NaCO₂ (P2₁/c, no. 14), +0.5% uniaxial strain along [010] by PBEsol (remark: without LO-TO splitting) => highest zone-center phonon 1642 cm⁻¹; vs measured: unstrained NaCO2 (P21/c): highest zone-centre phonon = 1643 cm⁻¹ (Raman microprobe)
Ge₅HfN₈ (R3̄m, no. 166) by SevenNet-l3i5+D3(BJ) (machine-learned potential) (remark: without LO-TO splitting) => highest zone-center phonon 793 cm⁻¹
CuAgIrPt (P3m1, no. 156) by MACE-MPA-0 (machine-learned potential) (remark: without LO-TO splitting) => highest zone-center phonon 194 cm⁻¹
aluminum chloride (C2/m, no. 12) by r2SCAN+D3(BJ)-ATM (remark: without LO-TO splitting) => highest zone-center phonon 449 cm⁻¹
Ag₂LiSb (Fm3̄m, no. 225) by r²SCAN (remark: without LO-TO splitting) => highest zone-center phonon 228 cm⁻¹
tetragonal zirconia, at 2.5 GPa by PBE (remark: without LO-TO splitting) => highest zone-center phonon 635 cm⁻¹; vs measured: ZrO2 (tetragonal, P42/nmc) at ambient pressure: highest zone-centre phonon = 648 cm⁻¹ (powder, Raman spectroscopy)
SnSiGe₂O₈ (P2/m, no. 10), +3.38% shear strain between [001] and [010] by PBE (remark: without LO-TO splitting) => highest zone-center phonon 815 cm⁻¹
Hg₃CdMgSe₅ (Imm2, no. 44) by PBEsol (remark: without LO-TO splitting) => highest zone-center phonon 283 cm⁻¹
BiRuY (F4̄3m, no. 216) by SevenNet-0 (machine-learned potential) (remark: without LO-TO splitting) => highest zone-center phonon 136 cm⁻¹
In3AlN2Sb2 (Pmm2) by PET-OMAD-S (machine-learned potential) (remark: without LO-TO splitting) => highest zone-center phonon 676 cm⁻¹
ordered Mg₀.₅Cd₀.₅S (P3m1, no. 156), on the lattice of MgCdSe2 by PBE (remark: without LO-TO splitting) => highest zone-center phonon 242 cm⁻¹
2H-WS2 (P63/mmc) by GFN1-xTB (tight binding) (remark: doubtful: it relaxed to a cell whose proportions differ from the given one's by over 8%; without LO-TO splitting) => highest zone-center phonon 450 cm⁻¹; vs measured: highest zone-centre phonon = 438.3 cm⁻¹ (powder, 300 K, infrared reflectance)